Simulation summary

r²SCAN+D3(BJ) run on H₄SnN₂F₂ (#12), freestanding sheet, 1 layer (remark: doubtful) finished: mh* (harmonic average over directions) = 0.849 mₑ
vdW-DF run on TaWS₄ (#187), sulfur-site arsenic (next to 3 Ta), 1 in 16 finished: N(E) within ~0.4 eV of EF = 0.366 states/eV per atom
DFT-PBE run on rock-salt ZnO (Fm-3m), (110) surface, 7.7 Å film finished: E_surf = 1.43 J m⁻²
DFT-PBEsol run on BaNCSCl (P21/m), (010) surface, 11.4 Å film finished: ionization potential (IP) = 5.60 eV
vdW-DF2 run on PdPtS₂ (#98) finished: GH = 22.06 GPa, isotropic Young's modulus in the Voigt–Reuss–Hill (VRH) scheme = 60.89 GPa, max. Γ phonon freq. (computed cell) = 382.9 cm-1, Voigt-Reuss-Hill Poisson ratio ν_VRH = 0.380
DFT (LDA) run on Mn₃S₂Se (#71), (010) slab, 4.9 Å film finished: magnetic moment = 1.91 Bohr magnetons per atom
DFT-PBE run on ordered Ta₀.₅Nb₀.₅Al₃ (#12), neutral aluminum vacancy (next to 8 Al, 3 Nb and 1 Ta), 24-atom cell, from the pure elements (remark: doubtful: it includes the strain energy of another functional's geometry) finished: energy of formation = 2.59 eV
SevenNet-l3i5 (machine-learned potential) run on LaScTa₂O₈ (#21) finished: max. Γ phonon freq. (computed cell) = 886.8 cm-1
DFT (LDA) run on ordered AlAs₀.₇₅Sb₀.₂₅ (#25), neutral antimony self-interstitial, 32-atom cell finished: net magnetic moment of the simulation cell (spin only) = 0.910 μB, maximum local spin moment = 0.148 μB
WC run on ordered PtGe₀.₂₅Si₀.₇₅ (#6) (remark: doubtful: it includes the strain energy of another functional's geometry) finished: enthalpy of formation = -0.64 eV/atom
PBE+D3(BJ) run on ZrSnS₄ (#10), freestanding sheet, 1 layer finished: theoretical smallest valence-to-conduction band gap at the same k-point = 0.919 eV
DFT-PBE run on NbN (#38), under -1.2% of biaxial strain in the (10-10) plane finished: N(E) within ~0.4 eV of EF = 0.135 states/eV per atom
PET-OMat-S (machine-learned potential) run on Li₂MgSi (#215), silicon-site arsenic, 1 in 8 finished: substitutional energy = -0.85 eV
DFT-r2SCAN run on Zr₂Rh (#140), rhodium-site palladium, 1 in 8 finished: substitutional energy = 0.34 eV
PBE+D3(BJ) run on CdI2-type SnSe₂, freestanding sheet, 5 layers finished: cleavage energy = 0.38 J m⁻²
rSCAN run on chalcopyrite CuGaS₂, neutral hydrogen interstitial defect, 32-atom cell, from the pure elements (remark: doubtful: it includes the strain energy of another functional's geometry) finished: energy of formation = 1.70 eV
PBE+D3(BJ) run on CsRbIn₂Br₃F₃ (#160) (remark: doubtful: it includes the strain energy of another functional's geometry) finished: energy relative to the composition-weighted average of Cs₂In₂Br₃F₃ and Rb₂In₂Br₃F₃ in their R3m forms = 3.037 meV/atom
Stillinger-Weber (force field) run on ZnCd₃Te₂Se₂ (#42) finished: GH = 25.30 GPa, isotropic Young's modulus in the Voigt–Reuss–Hill (VRH) scheme = 65.30 GPa, max. Γ phonon freq. (computed cell) = 289.7 cm-1, energy relative to the composition-weighted average of Cd₂TeSe and Zn₂TeSe in their P4̄m2 forms = 6.411 meV/atom, Voigt-Reuss-Hill Poisson ratio ν_VRH = 0.290, polycrystalline longitudinal sound velocity = 3.852 km s⁻¹
DFT-r2SCAN run on η-TiNi3 (P63/mmc), (0001) surface, 6.2 Å film (remark: doubtful: it includes the strain energy of another functional's geometry) finished: E_surf = 2.42 J m⁻²
DFT-PBEsol run on β-AlF₃ finished: theoretical widest DOS gap near the Fermi level EF = 7.307 eV, theoretical energy gap between occupied and unoccupied states = 7.307 eV [experimental value: AlF3 (R-3c): band gap 11.0 eV (approximate value)]
DFT-r2SCAN run on Cu₂InGaO₄ (#51), gallium-site lead, 1 in 4 finished: unit cell dimension a = 11.53 angstrom, unit cell dimension b = 3.226 angstrom, cell parameter along the c axis = 5.559 angstrom, mean distance between the dopant and its 6 nearest neighbours = 2.299 angstrom, ΔV_atom/V_atom = 5.295 %
rev-vdW-DF2 run on TaTi (Pm-3m), (110) surface, 6.9 Å film finished: N(E) within ~0.2 eV of EF = 1.647 states/eV per atom
DFT-PBE run on In₃Ga₃PAs₅ (#156) finished: enthalpy of formation = -0.26 eV/atom
MS2 run on WGe2 (I4/mmm), (001) surface, 16.6 Å film finished: N(E) within ~0.2 eV of EF = 0.631 states/eV per atom
HSE06@PBE run on ordered GeS₀.₅Se₀.₅ (#11), freestanding sheet, 3 layers finished: CBM depth below vacuum = 3.35 eV
HSE06@PBE run on ordered Ga₀.₅Al₀.₅As (#8) finished: theoretical smallest valence-to-conduction band gap at the same k-point = 1.693 eV
DFT-r2SCAN run on GeSiCSn (#8) finished: mean atomic volume = 18.3 Å³/atom
DFT-PBEsol run on Pb₅SSe₂Te₂ (#160), (112̄0) slab, 4.4 Å film finished: CBM depth below vacuum = 3.41 eV
DFT-PBEsol run on NaFeAs (P4/nmm) finished: unit cell dimension a = 3.871 angstrom, cell parameter along the c axis = 6.865 angstrom [experimental value: a = 3.945, c = 6.997 Å (tetragonal, above structural transition at 52 K)]
MACE-MPA-0+D3(BJ) (machine-learned potential) run on BaSrTi₂O₆ (#8), neutral oxygen self-interstitial, 30-atom cell, from the pure elements finished: energy of formation = 1.58 eV
r²SCAN+D3(BJ)-ATM run on HfTh₃Pd₁₂ (#164) finished: N(E) within ~0.4 eV of EF = 0.213 states/eV per atom
r²SCAN+D3(BJ) run on ordered Ga₀.₅Al₁.₅O₃ (#8), oxygen-site fluorine (site 1 of 6), 1 in 18 finished: theoretical widest DOS gap near the Fermi level EF = 4.007 eV, theoretical energy gap between occupied and unoccupied states = 0.000 eV [experimental value: Ga0.5Al1.5O3 (alloy, R-3c): band gap 7.88 eV (film, XPS energy-loss onset)]